DFT results

With r²SCAN+D3(BJ), we obtain for 2H-TaSe2 a V/N of 22.3 A^3/atom. Experimentally, it has a volume of 21.58 Å³/atom (diffraction).
With GW (G0W0@r²SCAN), we obtain for ScZr2NbO8 (I-4) a calculated lowest direct band-gap energy E_dir of 5.193 eV.